{"compound": "Li2Sn5", "space_group": "P4/mbm", "system": "compare: mixture", "method": "RPBE", "volume in RPBE [Å³ per atom]": 24.97, "formation energy in RPBE [eV per atom]": -0.149, "experiment": "volume = 23.56 Å³/atom (diffraction)"}
{"compound": "orthorhombic tantalum oxide phosphate", "space_group": "Ama2", "method": "r2SCAN meta-GGA", "formation energy [eV/atom]": -2.8}
{"compound": "tetragonal CdRb₂SiTe₄", "space_group": "I4̄2m", "method": "HSE06 hybrid DFT", "calculated least direct gap [eV]": 2.02}
{"compound": "Bi2S3", "space_group": "R-3m", "method": "r²SCAN+rVV10", "magnetic moment [μB/atom]": 0.0}
{"compound": "monoclinic MgLuLiN₂", "space_group": "P2/m", "method": "r2SCAN meta-GGA", "density [g/cm³]": 6.75, "energy above competing phases [meV/atom]": 70, "cohesive energy [eV/atom]": 4.66}
{"compound": "monoclinic VCuK₂O₅", "space_group": "P2₁/m", "method": "the Bethe-Salpeter equation (on r²SCAN's bands)", "binding energy of the lowest singlet exciton by the Bethe-Salpeter equation [eV]": 1.670, "height of the first bright exciton above the lowest singlet [meV]": 1161, "separation of the lowest singlet from the first that isn't dark [meV]": 736, "height of the lowest singlet exciton above the lowest triplet [meV]": 313.8}
{"compound": "InGeTe", "space_group": "P-3m1", "system": "temperature: 600, doping: 20", "method": "a relaxation time of 10 fs in r²SCAN with spin-orbit coupling", "peak power factor with electrons at 600 K for 10 fs [μW/(cm K²)]": 6.1, "peak power factor with holes at 600 K for 10 fs [μW/(cm K²)]": 7.2}
{"compound": "Ga-III", "space_group": "I4/mmm", "system": "no spin", "method": "r2SCAN meta-GGA", "density [g/cm³]": 6.49, "cohesive energy [eV/atom]": 2.70, "states at Fermi level [per eV per atom]": 0.34, "experiment": "Ga (alpha (A11), Cmce): density = 5.91 g/cm³; Ga (phase not stated): cohesive energy = 66 kcal/mol (heat of vaporization to atoms)"}
{"compound": "Li2PdPtH2", "space_group": "P4/mmm", "method": "r2SCAN meta-GGA", "magnetic moment [μB/atom]": 0.0}
{"compound": "orthorhombic ZnNi", "space_group": "Pmma", "method": "DFT (PBEsol)", "formation energy [eV/atom]": -0.3}
{"compound": "hexagonal In₄YbBa", "space_group": "P6̄m2", "method": "DFT (PBE)", "formation energy [eV/atom]": -0.4}
{"compound": "RbAu3Te2", "space_group": "P-3m1", "method": "r²SCAN+rVV10", "lowest optical vibration [cm⁻¹]": 20, "highest vibration at Γ, with the longitudinal shift [cm⁻¹]": 207, "frequency of Rb in step with its own copies [cm⁻¹]": 60}
{"compound": "tetragonal Hf₅Te₄", "space_group": "I4/m", "method": "r²SCAN+rVV10, for the best-conducting or the mean polarisation", "energy of the lowest plasmon for the best-conducting or the mean polarisation [eV]": 19.01}
{"compound": "Hg15O2", "space_group": "R-3m", "system": "no spin", "method": "r²SCAN+rVV10", "density [g/cm³]": 12.64, "cohesive energy [eV/atom]": 1.05, "states at Fermi level [per eV per atom]": 0.248}
{"compound": "LiScPt2", "space_group": "Fm-3m", "method": "DFT (PBEsol)", "calculated band gap [eV]": 0.0}
{"compound": "tetragonal In₅YbK", "space_group": "P4/mmm", "method": "r2SCAN meta-GGA", "density [g/cm³]": 5.90, "energy above competing phases [meV/atom]": 142, "cohesive energy [eV/atom]": 2.38, "states at Fermi level [per eV per atom]": 0.56}
{"compound": "monoclinic lithium metaphosphate", "space_group": "Cc", "method": "r2SCAN meta-GGA", "formation energy [eV/atom]": -2.4, "experiment": "LiPO3 (monoclinic, P2/c): formation enthalpy = -1254.8 kJ/mol (298 K)"}
{"compound": "NaLiTe", "space_group": "P4/nmm", "system": "carriers: electrons", "method": "PBEsol, with HSE06's band energies", "acoustic phonons' share of the electrons' resistance, to the nearest 5% [%]": 0.0, "electrons' density-of-states mass on HSE06's bands [mₑ]": 0.75}
{"compound": "triclinic NbGaOCl₅", "space_group": "P1̄", "method": "r²SCAN+D4", "volume [Å³/atom]": 27}
{"compound": "tetragonal CoYBN", "space_group": "P4/nmm", "method": "r2SCAN meta-GGA", "density [g/cm³]": 6.40, "energy above competing phases [meV/atom]": -6, "cohesive energy [eV/atom]": 6.11, "states at Fermi level [per eV per atom]": 0.23}
{"compound": "monoclinic tin niobate", "space_group": "C2/c", "method": "r²SCAN with independent particles and HSE06's gap, at long wavelengths", "long-wave birefringence by independent particles": 0.221, "long-wave refractive index by independent particles": 2.44}
{"compound": "Ca(IO3)2", "space_group": "P21", "method": "r2SCAN meta-GGA", "density [g/cm³]": 4.28, "cohesive energy [eV/atom]": 3.51, "experiment": "Ca(IO3)2 (monoclinic, P21/c): density = 4.519 g/cm³ (288 K)"}
{"compound": "monoclinic ZnNaRbTe₂", "space_group": "C2/c", "method": "r²SCAN+rVV10", "magnetic moment [μB/atom]": 0.0}
{"compound": "KIn2F7", "space_group": "Cmmm", "method": "r2SCAN meta-GGA", "remark": "without LO-TO splitting", "highest zone-center phonon [cm-1]": 545}